Computed values

rhombohedral SnGeSi6 (R3m, no. 160); LDA; ΔEf 0.07 eV atom⁻¹
orthorhombic Nb4CN3 (Pmmm, no. 47); PBE; density of electronic states g(E) within roughly 0.2 eV on either side of the Fermi level 0.478 states/eV per atom
NbSnS4, freestanding sheet; WC; density of electronic states g(E) within roughly 0.2 eV on either side of the Fermi level 0.445 states/eV per atom
hexagonal diamond Si (P63/mmc), -1% biaxial strain in the (10-10) plane; PBE; c-axis lattice parameter 6.299 Å; density 2.320 g/cc; ⟨dNN⟩ 2.349 Å; minimum first-shell distance around Si 2.349 Å; first-shell Si bond distance (max.) 2.362 Å; perpendicular strain ε⊥ along the (10-10) normal 0.468 % [experiment: unstrained Si (cubic, Fd-3m): density 2.33 g/cm³ (298 K); unstrained Si (δ-Si, α-La type, P63/mmc): a = 3.8, c = 6.28 Å (decompressed from β-Si)]
ZrSeTe, freestanding sheet, both in-plane lattice constants changed by +1%; PET-OMAD-S (machine-learned potential); E_strain 1.415 meV atom⁻¹; avg. in-plane σ2D (tension > 0) 0.538 N/m
27R-SiC, -0.75% [1-100] uniaxial strain; Tersoff (force field); volume per atom 10.3 Å³ per atom [experiment: unstrained SiC (27-layer polytype, R3m): volume 10.34 Å³/atom (diffraction)]
trigonal Ag3ClBr2 (P-3m1, no. 164); PBE; elastic tensor component C33 48.41 GPa; elastic tensor component C44 8.38 GPa
cubic RuNi2Pb (Fm-3m, no. 225); PBE; ΔEf 0.41 eV atom⁻¹
CoPt3Ge2Si2 (Pm); rSCAN (remark: doubtful: it includes the strain energy of another functional's geometry); ΔEf -0.49 eV atom⁻¹
tetragonal Pb2ZrTiO6 (P4mm, no. 99); SevenNet-l3i5 (machine-learned potential); volume per atom 14.4 Å³ per atom
LuAuSn (F-43m), at 2 GPa; MACE-MPA-0 (machine-learned potential); volume per atom 23.9 Å³ per atom [experiment: LuAuSn (F-43m) at ambient pressure: volume 23.58 Å³/atom (diffraction)]
tetragonal Sr2GaPN4 (P4mm, no. 99); PBEsol; density of electronic states g(E) within roughly 0.2 eV on either side of the Fermi level 0.252 states/eV per atom
trigonal Ga2NP (P3m1, no. 156), in the Al2NP lattice; PBE+D3(BJ); density of electronic states g(E) within roughly 0.2 eV on either side of the Fermi level 0.076 states/eV per atom
orthorhombic CoNiCu2 (Pmm2, no. 25), +2% [100] uniaxial strain; WC; density of electronic states g(E) within roughly 0.2 eV on either side of the Fermi level 0.922 states/eV per atom; spin polarization near the Fermi level -55.81 %; max. atomic spin moment ms 1.718 μB
monoclinic B4Al4N5P3 (Pm, no. 6); PBE; volume per atom 10.1 Å³ per atom
orthorhombic SiSn (Pmma, no. 51), -0.8% isotropic strain within the (001) plane; PBEsol (remark: without LO-TO splitting); highest Γ-point phonon frequency 418 cm-1
trigonal HfTi2W3N6 (P3m1, no. 156); LDA; theoretical bandgap energy 0.00 eV
monoclinic Mo4SeTe7 (Pm, no. 6), +0.5% [100] uniaxial strain; PBE+D3(BJ); volume per atom 23.6 Å³ per atom
MgSn3 (P63/mmc); r2SCAN; volume per atom 25.4 Å³ per atom
AlGaN2 (P3m1); vdW-DF2; theoretical direct band gap 2.366 eV
trigonal Ge3C (P3m1, no. 156), -1.6% isotropic strain within the (0001) plane; r2SCAN; volume per atom 16.8 Å³ per atom
rhombohedral SrAl2SnO6 (R32, no. 155); rev-vdW-DF2+U; electron effective mass m* 0.27 mₑ
RuNiCu2 (P4/mmm); PBEsol; lattice parameter along the a axis 3.549 Å; c-axis lattice parameter 3.745 Å; density 10.10 g/cc; ⟨dNN⟩ 2.510 Å
MoMn (Cmmm), +1% uniaxial strain along [100]; PW91; density of electronic states g(E) within roughly 0.2 eV on either side of the Fermi level 0.973 states/eV per atom; average Fermi velocity 4.377 10⁵ m/s; spin polarization near the Fermi level 37.35 %; max. atomic spin moment ms 1.565 μB